DFT results

PET-OMat-S (machine-learned potential) predicts that SnAuIn3 (Cm) (remark: doubtful) has an atomic volume of 26 Å3/atom.
PBEsol predicts that MgH2SeO5 (C2/c) (using the MgH2SO5 cell parameters) has a calculated direct gap Eg,dir of 3.873 eV.
MACE-MPA-0 (machine-learned potential) gives MnCo6O8 (R-3m) (remark: doubtful) a G_VRH of 61.40 GPa, a polycrystalline Young's modulus (Hill) of 159.1 GPa, a ν_VRH of 0.295, a polycrystalline P-wave velocity of 6.136 km s⁻¹, a transverse acoustic velocity vT in polycrystalline form of 3.307 km s⁻¹ and a Debye temperature from elastic wave velocities of 500.7 K.
PBE+D3(BJ) gives 1T-tantalum(IV) selenide (P-3m1) ((0001) in-plane biaxial strain of -3%) a lattice parameter a of 3.335 Å, a cell parameter along the c axis of 6.236 Å, a theoretical density of 9.369 g/cm³, a mean nearest-neighbour distance of 2.579 Å, a shortest Ta–neighbor distance in the first coordination shell of 2.579 Å and a maximum first-shell bond length around tantalum of 2.579 Å. When unstrained TaSe2 (1T, P-3m1) is measured, a = 3.477, c = 6.263 Å and the density is 8.569 g/cm³.
GW (G0W0 from PBE) predicts that GaIn2P3 (Imm2) has a calculated E_gap of 1.6 eV.
PBE0 gives ordered Mg0.5Hg0.5Se (P-4m2) a calculated E_gap of 2.1 eV.
r²SCAN gives HfCo (Pm-3m) (on the lattice of TiCo) a D(E) averaged from about 0.2 eV below to about 0.2 eV above EF of 0.433 states/eV per atom, a ⟨vF⟩ of 6.387 10⁵ m/s and a largest atomic spin magnetic moment of 1.137 Bohr magnetons.
SevenNet-l3i5 (machine-learned potential) predicts that In2NSb (P3m1) has an E_f of 0.3 eV/atom.
MACE-MPA-0 (machine-learned potential) predicts that strontium titanium trioxide (Pm-3m) (using the SrHfO3 cell parameters) has a K0 of 88 GPa. In experiments on unstrained SrTiO3 (cubic, Pm-3m), the bulk modulus is 183 GPa (polycrystal, 293 K, isotropic average from single-crystal data).
LDA predicts that Ni3Pt2Co3 (P-4m2) ((001) in-plane biaxial strain of -1.6%) has an ε⊥ (normal to the (001) plane) of 1.825 %.
PBEsol predicts that AlPO4 (I-4) (+1% biaxial strain in the (001) plane) has an E(ε) − E(0) of 0.331 meV atom⁻¹ and a mean biaxial stress (tension positive) of 0.328 GPa.
GFN1-xTB (tight binding) predicts that CuAu-ordered InGaP2 (P-4m2) has an atomic volume of 24 Å3/atom.
PET-MAD-S 1.6 (machine-learned potential) predicts that dilead trioxide (Cmcm) ([100] axis strained uniaxially by -2%) has an atomic volume of 15 Å3/atom. Experiment gives unstrained Pb2O3 (P21/c) a volume of 15.28 Å³/atom (diffraction).
r²SCAN predicts that HfTa3C4 (Pm-3m) (at 2.5 GPa) (remark: doubtful) has a D(E) averaged from about 0.2 eV below to about 0.2 eV above EF of 0.266 states/eV per atom.
PBE predicts that lithium metatitanate (Immm) (shear strain of +3.38% between the [001] and [100] directions) has an E(ε) − E(0) of 0.951 meV atom⁻¹ and a shear stress τ of 0.966 GPa.
r2SCAN+rVV10 predicts that Mn2FeNi9 (P4/mmm) (remark: doubtful: it includes the strain energy of another functional's geometry) has an E_f of -0.2 eV/atom.
PBE+D3(BJ) gives ordered In0.5Ga0.5S (Pm) a min. optical phonon freq. at Γ (imag. as negative) of 52.44 1/cm.
MACE-MPA-0 (machine-learned potential) predicts that Ni6PdIrSi8 (Pm) has an atomic volume of 13 Å3/atom.
PBEsol gives Bi2YO4Cl (P4/mmm) ([001] axis strained uniaxially by +0.75%) an electron effective mass of 0.23 m_0.
r²SCAN predicts that ordered Ba1.5Sr0.5HfO4 (Amm2) has an electron effective mass of 0.55 m_0.
PET-OMat-S (machine-learned potential) predicts that Na4SeSO8 (F222) has an atomic volume of 14 Å3/atom.
PBE gives a 2D form of platinum ditelluride an E_vac − E_CBM of 4.0 eV.
MACE-MPA-0+D3(BJ) (machine-learned potential) predicts that Zr2LaNaO6 (P4/mmm) has a K0 of 172 GPa.
CHGNet 0.3.0 (machine-learned potential) gives MgSO (R3m) (-0.8% biaxial strain in the (0001) plane) an E(ε) − E(0) of 0.481 meV atom⁻¹ and a mean biaxial stress (tension positive) of -0.695 GPa.
PBE predicts that Pd3In3Sn2 (R3m) (at 6 GPa) has a D(E) averaged from about 0.2 eV below to about 0.2 eV above EF of 0.400 states/eV per atom.
SCAN gives Rb4SnO4 (P-1) an electron effective mass of 0.42 m_0.
LDA gives ordered Si2.5Ge0.5C2 (Imm2) ((001) in-plane biaxial strain of -2.25%) a D(E) averaged from about 0.2 eV below to about 0.2 eV above EF of 0.092 states/eV per atom.
PBE predicts that ordered Zn0.5Hg0.5S0.5Te0.25Se0.25 (Pm) ((001) in-plane biaxial strain of -0.5%) has an E(ε) − E(0) of 0.378 meV atom⁻¹ and a mean biaxial stress (tension positive) of -0.408 GPa.
r2SCAN+D4 predicts that a 2D form of indium(II) selenide (-0.5% in-plane biaxial strain) has an E_vac − E_CBM of 4.2 eV.
PBEsol gives delta-SnAu ((10-10) in-plane biaxial strain of +3%) a calculated E_gap of 0.0 eV. Experiment gives unstrained SnAu (B8_1, P63/mmc) a band gap of 0 eV (a metal, no gap).
WC gives VMnCoS4 (Imma) a magnetization M of 0.9 μB per atom.
PET-OMat-S (machine-learned potential) predicts that ordered Zr0.5Ti0.5NbN2 (R3m) has an E_f of -1.3 eV/atom.